r2SCAN+rVV10 gives hcp Ar (external pressure of 1 GPa) a calculated energy gap of 9.73 eV. When Ar (Fm-3m) at ambient pressure is measured, the band gap is 14.16 eV (limit of the j=3/2 exciton series).
r²SCAN predicts that tetragonal Ti₃Co₄ [I4/mmm, tetragonal] (remark: doubtful: two programs disagree under PBEsol) has an average distance from each atom to its closest neighbor of 2.536 angstrom and a cell length c of 20.63 angstrom.
PET-OMAD-S (machine-learned potential) predicts that cubic LiVOsSn [F4̄3m, cubic] (at the lattice parameters of LiNbOsSn) has an incompressibility of 122 GPa.
WC gives monoclinic La₃B₂C₂N₂ [C2/m, monoclinic] ((100) plane strained biaxially by -1%) a density of states N(E) averaged over approximately EF ± 0.2 eV of 0.221 states/eV per atom.